[PET-MAD-S 1.6 (machine-learned potential)] Ti3AlSi [Pm-3m]: volume = 19.3 Å³ per atom
[DFT (PBEsol)] MgZn3O4 [P3m1], -0.5% biaxial strain in the (10-10) plane: volume = 11.8 Å³ per atom
[r2SCAN+rVV10] ordered In0.5Ga0.5As0.5Sb0.5 [R3m]: volume = 28.3 Å³ per atom
[MACE-MPA-0+D3(BJ) (machine-learned potential)] Y4As2O3 [P-6m2]: volume = 19.0 Å³ per atom
[DFT (PBEsol)] InAl3NAs3 [Cm], +2% biaxial strain parallel to (001): volume = 20.4 Å³ per atom
[DFT (PBEsol)] RhNiAl2 [P4/mmm], -2.4% biaxial strain parallel to (001): volume = 12.3 Å³ per atom
[Stillinger-Weber (force field)] HgZn2S2Se [Imm2]: volume = 22.5 Å³ per atom
[DFT-LDA] CdCl2 [R-3m]: volume = 23.4 Å³ per atom [experiment: volume 24.94 Å³/atom (diffraction)]
[DFT (PBE)] CdTe [P6_422], under uniaxial strain of +1% in the [0001] direction: volume = 32.9 Å³ per atom [experiment: unstrained CdTe (F-43m): volume 34.01 Å³/atom (diffraction)]
[SevenNet-l3i5 (machine-learned potential)] Mn3AlC [Pm-3m]: volume = 11.0 Å³ per atom
[PET-OMat-S (machine-learned potential)] Co5Pt2Cu [P3m1], +1% biaxial strain parallel to (0001): volume = 12.7 Å³ per atom
[PBE+rVV10L] Ge [Fm-3m]: volume = 19.6 Å³ per atom [experiment: Ge (Fd-3m): volume 22.63 Å³/atom (298 K, diffraction)]
[DFT (PBE)] PbSrGe2O6 [P4/mmm]: volume = 11.6 Å³ per atom
[DFT (PBE)] In2O3 [C2/m]: volume = 14.4 Å³ per atom [experiment: In2O3 (R-3c): volume 12.61 Å³/atom (diffraction)]
[rev-vdW-DF2] MnNiP2S6 [C2]: volume = 19.0 Å³ per atom
[r2SCAN meta-GGA] NiPd [P-6m2]: volume = 13.1 Å³ per atom
[r2SCAN meta-GGA] RuCuAl4 [P4/mmm], +2% biaxial strain parallel to (001): volume = 17.0 Å³ per atom
[DFT (PBEsol)] ordered Sn0.5Si0.25Ge0.25O2 [Cmmm], P = 4 GPa: volume = 10.2 Å³ per atom
[r2SCAN meta-GGA] PbVO3 [P4mm], +1.6% biaxial strain parallel to (110): volume = 14.0 Å³ per atom [experiment: unstrained PbVO3 (P4mm): volume 13.49 Å³/atom (293 K, diffraction)]
[PET-OMAD-S (machine-learned potential)] RhIrO4 [Cmmm], P = 12 GPa: volume = 10.0 Å³ per atom
[PBE+D4] cubic BN, -1% biaxial strain parallel to (001): volume = 5.8 Å³ per atom [experiment: unstrained BN (F-43m): volume 5.91 Å³/atom (diffraction)]
[DFT-LDA] ZnSnN2 [P-6m2]: volume = 14.2 Å³ per atom
[SevenNet-l3i5 (machine-learned potential)] ZrSiO4 [P2_1/m]: volume = 11.1 Å³ per atom [experiment: ZrSiO4 (I41/amd): volume 10.90 Å³/atom (diffraction)]
[SevenNet-l3i5 (machine-learned potential)] CsLuTi2O6 [Amm2]: volume = 13.4 Å³ per atom
[DFT (PBEsol)] PtAu [P4/mmm], +0.5% biaxial strain parallel to (110): volume = 16.0 Å³ per atom
[RPBE] ordered Sn0.25Si0.25Ge0.5 [P-4m2], -1% biaxial strain parallel to (001): volume = 26.2 Å³ per atom
[rev-vdW-DF2] Al2NP [P-3m1]: volume = 11.9 Å³ per atom
[DFT (PBEsol)] ordered Sn0.5Ge0.5 [P6_3mc]: volume = 28.5 Å³ per atom
[PET-MAD-S 1.6 (machine-learned potential)] NaY2ScS4 [C2/m], under uniaxial strain of +3% in the [010] direction: volume = 20.7 Å³ per atom
[BLYP] rock-salt HfN [Fm-3m]: volume = 12.1 Å³ per atom [experiment: volume 11.53 Å³/atom (diffraction)]
[DFT (PBEsol)] ordered CsSnBr1.5I1.5 [Cmmm]: volume = 42.4 Å³ per atom
[PET-OMat-S (machine-learned potential)] Nb3AsP2 [Imm2], under uniaxial strain of +1% in the [100] direction: volume = 16.8 Å³ per atom